DFT results

With DFT (PBEsol), we obtain for monoclinic ordered Ba0.5Ca0.5Pt2BiSb (Pm, monoclinic) (1 + 1 superlattice) a density of states within about 0.4 eV of the Fermi energy of 0.492 states/eV per atom. Calculations on L21 AlCo2Fe with DFT (r2SCAN) yield a density of states within about 0.4 eV of the Fermi energy of 0.358 states/eV per atom, a near-EF spin polarization of 4.40 % and a highest spin magnetic moment among all atomic sites of 2.898 Bohr magnetons. In experiments on CoFe0.5Al0.5 (Pm-3m), the ordered moment is 2.68 μB (film, 10 nm, for Fe, 300 K, XMCD sum rules). Calculations on Fe2NiGa (F-43m) with MS-PBEl yield a density of states within about 0.4 eV of the Fermi energy of 0.511 states/eV per atom, a near-EF spin polarization of -9.92 % and a highest spin magnetic moment among all atomic sites of 2.744 Bohr magnetons. With DFT-LDA, we obtain for TaSe2 (R-3m) a density of states within about 0.4 eV of the Fermi energy of 0.472 states/eV per atom. With DFT-LDA, we obtain for ZrTaV2GeSi (P4mm) (1 + 1 superlattice) a density of states within about 0.4 eV of the Fermi energy of 0.509 states/eV per atom. Calculations on trigonal AlGa2Ni2 (P-3m1, trigonal) with r2SCAN-L yield a density of states within about 0.4 eV of the Fermi energy of 0.276 states/eV per atom. With vdW-DF-C09, we obtain for orthorhombic Ti2HfN (Cmc21, orthorhombic) a density of states within about 0.4 eV of the Fermi energy of 0.782 states/eV per atom. Calculations on InB2 (P6/mmm) with OFR2 yield a density of states within about 0.4 eV of the Fermi energy of 0.290 states/eV per atom. With DFT (PBEsol), we obtain for tetragonal Ru4CoMnSb2 (P4/mmm, tetragonal) (1 + 1 superlattice) a density of states within about 0.4 eV of the Fermi energy of 0.998 states/eV per atom, a near-EF spin polarization of -5.76 % and a highest spin magnetic moment among all atomic sites of 3.321 Bohr magnetons. With WC, we obtain for tetragonal PdNb2 (I4/mcm, tetragonal) a density of states within about 0.4 eV of the Fermi energy of 1.051 states/eV per atom. With rev-vdW-DF2, we obtain for 1T-zirconium ditelluride a density of states within about 0.4 eV of the Fermi energy of 0.355 states/eV per atom. With vdW-DF, we obtain for TiRu3Al2 (Cmmm) a density of states within about 0.4 eV of the Fermi energy of 0.689 states/eV per atom. With AM05, we obtain for orthorhombic Sn8AuPd (C222, orthorhombic) (1 + 1 superlattice) a density of states within about 0.4 eV of the Fermi energy of 0.417 states/eV per atom. With DFT-LDA, we obtain for tetragonal In6AuAgLa2 (P4mm, tetragonal) (1 + 1 superlattice) (remark: doubtful: differences from other cells or methods may come from unequal k-meshes, smearings or other settings) a density of states within about 0.4 eV of the Fermi energy of 0.373 states/eV per atom. Calculations on monoclinic Mn2Ca2SbAsH2 (P21/m, monoclinic) (2 + 2 superlattice) with DFT (PBEsol) (remark: not the ground state) yield a density of states within about 0.4 eV of the Fermi energy of 0.418 states/eV per atom, a near-EF spin polarization of -22.95 % and a highest spin magnetic moment among all atomic sites of 1.979 Bohr magnetons. Calculations on monoclinic Nb2S3 (P21/m, monoclinic) with DFT (r2SCAN) (remark: doubtful: the cell's symmetry or starting geometry may have kept it from a lower structure) yield a density of states within about 0.4 eV of the Fermi energy of 0.459 states/eV per atom. With hybrid DFT (HSE06), we obtain for CoCuAuNi2 (Pmn21) (2 + 2 superlattice) a density of states within about 0.4 eV of the Fermi energy of 0.301 states/eV per atom, a near-EF spin polarization of -22.52 % and a highest spin magnetic moment among all atomic sites of 2.115 Bohr magnetons. Calculations on AgAuAl2 (P-1) (2 + 2 superlattice) with DFT (PBEsol) yield a density of states within about 0.4 eV of the Fermi energy of 0.219 states/eV per atom. With LDA (VWN), we obtain for hexagonal ZnFrAs (P-6m2, hexagonal) a density of states within about 0.4 eV of the Fermi energy of 0.086 states/eV per atom. Calculations on cubic SnInNb6 (Pm-3, cubic) (1 + 1 superlattice) with WC (remark: doubtful: the average over energy may be far from the value at the Fermi level itself, and can even change the other way) yield a density of states within about 0.4 eV of the Fermi energy of 1.273 states/eV per atom. With AM05, we obtain for orthorhombic CoRu2Sc3 (Cmmm, orthorhombic) a density of states within about 0.4 eV of the Fermi energy of 0.868 states/eV per atom. Calculations on rhombohedral IrCo3TaNb (R3m, rhombohedral) with DFT (PBEsol) yield a density of states within about 0.4 eV of the Fermi energy of 1.402 states/eV per atom, a near-EF spin polarization of -7.40 % and a highest spin magnetic moment among all atomic sites of 0.314 Bohr magnetons. Calculations on orthorhombic Co2RuFeSc8 (P21212, orthorhombic) (2 + 2 superlattice) with OFR2 yield a density of states within about 0.4 eV of the Fermi energy of 1.039 states/eV per atom. Calculations on NiPtGe4 (P21212) (2 + 2 superlattice) with DFT-LDA yield a density of states within about 0.4 eV of the Fermi energy of 0.387 states/eV per atom. Calculations on orthorhombic Al2IrLu (Cmcm, orthorhombic) with vdW-DF-C09 yield a density of states within about 0.4 eV of the Fermi energy of 0.534 states/eV per atom. Calculations on hexagonal RuAlMo4N2 (P-6m2, hexagonal) (1 + 1 superlattice) with DFT (PBEsol) yield a density of states within about 0.4 eV of the Fermi energy of 0.672 states/eV per atom. Calculations on Ag4PtAu (P-3m1) (2 + 2 superlattice) with SCAN+rVV10 yield a density of states within about 0.4 eV of the Fermi energy of 0.301 states/eV per atom. Calculations on tetragonal Zn2Rh2Ir2TiTa (P-4m2, tetragonal) (2 + 2 superlattice) with DFT (PBEsol) (remark: doubtful: the average over energy may be far from the value at the Fermi level itself, and can even change the other way) yield a density of states within about 0.4 eV of the Fermi energy of 0.316 states/eV per atom. With hybrid DFT (HSE06), we obtain for tetragonal PbSnIn4Zn2Sr2 (P4mm, tetragonal) (1 + 1 superlattice) (remark: doubtful: the k-mesh, or the interpolation on it, may be too coarse) a density of states within about 0.4 eV of the Fermi energy of 0.249 states/eV per atom. With DFT (PBEsol), we obtain for trigonal AlCuNiHf (P-3m1, trigonal) a density of states within about 0.4 eV of the Fermi energy of 0.478 states/eV per atom. Calculations on Hf2Ta2WRu (P4/mmm) (1 + 1 superlattice) with DFT (r2SCAN) yield a density of states within about 0.4 eV of the Fermi energy of 0.892 states/eV per atom. With DFT (PBEsol), we obtain for orthorhombic CrMnV (Cmme, orthorhombic) (2 + 2 superlattice) a density of states within about 0.4 eV of the Fermi energy of 0.908 states/eV per atom.